Task: estimate the SCAN result for TiPtS3Se [P3m1, no. 156] (under biaxial strain of +1.6% in the (0001) plane) (remark: doubtful: the gap is so narrow that the bands may be crossed or inverted).
Answer: calculated smallest direct gap 0.088 eV

Task: estimate the HSEsol result for Ba2ScO3F [P4/nmm, no. 129] (-0.8% [001] uniaxial strain).
Answer: calculated smallest direct gap 5.211 eV, energy relative to the unstrained cell 0.340 meV/atom and uniaxial stress, positive in tension -0.874 GPa

Task: estimate the r2SCAN result for In3GaAl2As6 [P-4m2].
Answer: density 4.980 g/cm³, mean distance to the nearest neighbour 2.515 Å, lattice constant a 4.159 Å, lattice constant c 17.69 Å and mean distance from the As site to its 4 nearest neighbours 2.551 Å

Task: estimate the r2SCAN result for ZnZrRuRh [F-43m, no. 216].
Answer: density 9.776 g/cm³, mean distance to the nearest neighbour 2.709 Å, lattice constant a 6.257 Å and mean distance from the Zn site to its 8 nearest neighbours 2.709 Å

Q: What does r2SCAN give for CsAgPbF6 [P312, no. 149]?
A: The formation energy is -2.16 eV/atom.

Q: What does PET-OMat-S (machine-learned potential) give for Ti2Nb3Fe [R-3m, no. 166]?
A: The bulk modulus is 158 GPa.

Q: What does r2SCAN+SOC give for Ga4AlN4As [Imm2, no. 44]?
A: The volume is 13.0 Å³/atom.

Task: estimate the SCAN+rVV10 result for Ba4PbO5 [I4, no. 79] (under biaxial strain of +3% in the (001) plane).
Answer: volume 21.1 Å³/atom

Task: estimate the TPSS result for ScRuRhGa [F-43m, no. 216].
Answer: formation energy -0.73 eV/atom

Task: estimate the mTASK result for SBN50 [P2/m, no. 10] (remark: doubtful).
Answer: hole mass (harmonic mean over directions) 1.799 m_e

Q: What does MS1 give for Si4C3Ge [P-43m, no. 215] (P = 3 GPa)?
A: The density of states within about 0.2 eV of the Fermi level is 0.124 states/eV per atom.

Experiment gives SrTa2O6 (Pnma) a volume of 13.12 Å³/atom (diffraction).
Task: estimate the r2SCAN-L result for strontium metatantalate [C2/m, no. 12].
Answer: volume 14.8 Å³/atom

Task: estimate the B3PW91 result for RbNaSn2Cl6 [R3, no. 146] (lattice parameters set to KNaSn2Cl6 values).
Answer: calculated band gap 4.31 eV

Task: estimate the vdW-DF3-opt1 result for Al [I4/mmm] (remark: doubtful).
Answer: mean Fermi velocity 14.76 10⁵ m/s

Task: estimate the PET-OMAD-S (machine-learned potential) result for Cd5HgS4Se2 [P-3m1, no. 164] (remark: without LO-TO splitting).
Answer: highest zone-center phonon 244 cm-1

Task: estimate the SevenNet-l3i5 (machine-learned potential) result for Sr3CaRh4Sn4 [I4mm, no. 107].
Answer: volume 27.0 Å³/atom